When CdS (P63mc) is measured, the zone-centre LO phonon is 305 cm⁻¹ (wurtzite, A1, approximate). Calculations on wurtzite CdS (space group P63mc) with DFT-PBE (remark: the highest of several in any direction) yield a LO phonon at Γ of 279 cm⁻¹.
Calculations on In4(P2S6)3 (space group P21/c) (on the r2SCAN+rVV10 structure) with CAM-B3LYP yield a calculated band gap of 5.25 eV.
Calculations on Ba3Dy2P4S16 (space group Pbcn) with DFT-PBE (remark: 4f levels left out) yield a calculated band gap of 2.38 eV.
When Ga2O3 (C2/m) is measured, the shear modulus is 88 GPa (β, single crystal), the Young's modulus is 209.3 GPa (single crystal, resonant ultrasound spectroscopy) and the Poisson's ratio is 0.295 (β, Voigt average from measured single-crystal stiffnesses). Calculations on beta-Ga2O3 with DFT-r2SCAN yield an isotropic shear modulus of 79.6 GPa, an isotropic Young's modulus of 208 GPa, an isotropic Poisson's ratio of 0.309, an elastic constant C11 of 245 GPa, an elastic constant C12 of 126 GPa and an elastic constant C13 of 138 GPa.
Measurements on Ta4AlC3 (P63/mmc) find a shear modulus of 132 GPa, a Young's modulus of 324 GPa and a Poisson's ratio of 0.23 (β). Calculations on Ta4AlC3 MAX phase with HSE06+D3 yield an isotropic shear modulus of 179 GPa, an isotropic Young's modulus of 443 GPa, an isotropic Poisson's ratio of 0.235, an elastic constant C11 of 537 GPa, an elastic constant C12 of 156 GPa and an elastic constant C13 of 155 GPa.
With HISS, we obtain for scheelite-type BaWO4 (space group I41/a) (on the r2SCAN structure) a calculated band gap of 7.12 eV.
Calculations on pyrophanite (MnTiO3) (space group R-3) with DFT-PBEsol (remark: the highest polar mode's) yield a TO phonon at Γ of 629 cm⁻¹.
Measurements on Ni2B (I4/mcm) find a formation enthalpy of -63.8 kJ/mol, or -0.22 eV/atom (tetragonal, 298 K). With rVV10, we obtain for Ni2B (space group I4/mcm) a formation energy of -0.23 eV/atom.
As measured, MoF5 (C2/m) has a formation enthalpy of -1387.4 kJ/mol (monoclinic, 298 K). With HSEsol, we obtain for MoF5 (space group C2/m) (remark: it relaxed far from the starting structure) a formation energy of -2.58 eV/atom.
Calculations on KPb2Cl5 (space group P21/c) with vdW-DF-cx (remark: it relaxed far from the starting structure) yield a bulk modulus of 26 GPa.
In experiments on TlTaS3 (Pnma), the band gap is 0.78 eV (chain structure of edge-sharing double octahedra, powder, optical measurement). Calculations on TlTaS3 (space group Pnma) (on the r2SCAN structure) with CAM-B3LYP yield a calculated band gap of 3.65 eV.
Calculations on monoclinic MgWO4 with rev-vdW-DF2 yield an isotropic shear modulus of 65.3 GPa, an isotropic Young's modulus of 170 GPa, an isotropic Poisson's ratio of 0.300, an elastic constant C11 of 216 GPa, an elastic constant C12 of 97.8 GPa and an elastic constant C13 of 98.0 GPa.
Calculations on Sc3CrO6 (space group R-3) with B3LYP (remark: without LO-TO splitting) yield a highest zone-center phonon of 693 cm-1.
Calculations on LaFe4Sb12 (space group Im-3) with revPBE yield a volume of 23.2 Å³/atom.
When AgBr (Fm-3m) is measured, the volume is 24.04 Å³/atom (diffraction). Calculations on rock-salt AgBr (space group Fm-3m) with r2SCAN+D3 yield a volume of 23.6 Å³/atom.
When TlBiS2 (R-3m) is measured, the band gap is 0.4 eV. With r2SCAN+D3, we obtain for TlBiS2 (space group R-3m) a calculated band gap of 0.65 eV.